DFT results

compound & symmetry & case & measured & method & remark & cell volume per atom [Å3/atom] \\
\hline
monoclinic CGe$_6$Si$_5$ & Pm, no. 6 & - & - & PET-OMAD-S (machine-learned potential) & - & 19.5 \\
rhombohedral C$_3$HfSiTi$_3$ & R3m, no. 160 & -0.5% uniaxial strain along [0001] & - & PET-OMAD-S (machine-learned potential) & - & 12.0 \\
monoclinic CsSc$_5$S$_8$ (cesium scandium sulfide) & C2/m, no. 12 & - & - & MACE-MPA-0 (machine-learned potential) & - & 23.4 \\
cubic double perovskite CrO$_6$Sr$_2$Ta & - & spins alternating (111) planes & - & DFT (PBEsol) & - & 12.1 \\
In4AlN4As & R3m & -1.2% uniaxial strain along [0001] & - & PET-OMat-S (machine-learned potential) & - & 16.9 \\
hexagonal Pd$_2$Co$_3$In$_3$ intermetallic & P$\bar{6}$2m, no. 189 & - & - & DFT (PBEsol) & - & 16.0 \\
PtTeO & P4/mmm & - & - & OFR2 & - & 17.1 \\
trigonal ScInN$_2$ (scandium indium nitride) & P3m1, no. 156 & -1.2% uniaxial strain along [0001] & - & DFT (r2SCAN) & - & 14.8 \\
rhombohedral Nb$_3$Ru$_2$Mo$_2$ intermetallic & R$\bar{3}$m, no. 166 & - & - & DFT (PBEsol) & - & 15.6 \\
rhombohedral Hg$_3$Zn$_4$Te$_7$ (mercury zinc telluride) & R3m, no. 160 & -1.5% biaxial strain in the (0001) plane & - & DFT (PBEsol) & - & 30.1 \\
tetragonal NbV$_4$Rh$_5$ intermetallic & P4/mmm, no. 123 & - & - & MACE-MPA-0 (machine-learned potential) & - & 14.2 \\
InGa2Al3N6 & P3m1 & -0.75% biaxial strain in the (0001) plane & - & DFT (PBEsol) & - & 11.4 \\
InAl4P4Sb & R3m & - & - & DFT (PBEsol) & - & 23.0 \\
AlBSb2 & R3m & +1.5% biaxial strain in the (10-10) plane & - & DFT (r2SCAN) & - & 24.2 \\
trigonal Co$_2$Pt intermetallic & P$\bar{3}$m1, no. 164 & - & - & DFT (PBEsol) & - & 12.3 \\
rhombohedral Pb$_4$S$_2$SeTe & R3m, no. 160 & R3m order with 20% unlike pairs & - & DFT (r2SCAN) & - & 29.3 \\
trigonal LiYbMn$_2$P$_2$ (lithium ytterbium manganese phosphide) & P$\bar{3}$m1, no. 164 & - & - & DFT (LDA) & not the ground state; doubtful & 12.8 \\
trigonal Nb$_2$C (niobium carbide) & P$\bar{3}$m1, no. 164 & +2.25% biaxial strain in the (10-10) plane & - & MACE-MPA-0 (machine-learned potential) & - & 14.2 \\
tetragonal MgNiN (magnesium nickel nitride) & P4/mmm, no. 123 & - & - & MACE-MPA-0 (machine-learned potential) & - & 11.7 \\
trigonal CCuS$_2$Sb$_2$ & P3m1, no. 156 & - & - & DFT (PBEsol) & - & 18.3 \\
monoclinic YWAs$_3$ (yttrium tungsten arsenide) & P2$_1$/m, no. 11 & -1.5% biaxial strain in the (001) plane & - & DFT (PBEsol) & - & 28.8 \\
orthorhombic CO$_3$Pb & Pmmn, no. 59 & - & CO3Pb (Pnma): volume 13.50 Å³/atom (diffraction) & r2SCAN+rVV10 & - & 12.0 \\
monoclinic NiPtTe$_{10}$ (nickel platinum telluride) & C2/m, no. 12 & +1% biaxial strain in the (001) plane & - & SevenNet-l3i5 (machine-learned potential) & - & 30.1 \\
trigonal Al$_3$O$_{14}$SbSi$_2$Sr$_3$ & P321, no. 150 & - & - & DFT (PBEsol) & - & 12.7 \\
orthorhombic SrRuO$_3$ (strontium ruthenium oxide) & Imma, no. 74 & - & SrRuO3 (Pnma): volume 12.08 Å³/atom (diffraction) & DFT (r2SCAN) & - & 12.2 \\
hexagonal CN$_2$Pb & P6$_3$/mmc, no. 194 & - & CN2Pb (Pna21): volume 15.75 Å³/atom (diffraction) & WC & - & 17.5 \\
rock-salt FRb & Fm$\bar{3}$m, no. 225 & -1% uniaxial strain along [110] & unstrained FRb (Fm-3m): volume 22.43 Å³/atom (diffraction) & PET-OMat-S+D3(BJ) (machine-learned potential) & - & 22.7 \\
monoclinic Al$_2$AsGa$_4$Sb$_5$ & C2, no. 5 & -1% biaxial strain in the (001) plane & - & hybrid DFT (HSE06) & - & 27.6 \\
Ti2MnFePd2Al2 & P-4m2 & - & - & DFT (PBEsol) & - & 13.4 \\
HfSeTe & C2 & - & - & rev-vdW-DF2 & doubtful: it relaxed to a cell whose proportions differ from the given one's by over 8% & 28.8 \\
monoclinic Br$_8$Pd$_4$SeTe$_3$ & Cm, no. 8 & - & - & rev-vdW-DF2 & - & 25.9 \\
monoclinic BrI$_3$Mg$_4$Te$_2$ & Cm, no. 8 & - & - & optB86b-vdW & - & 30.2 \\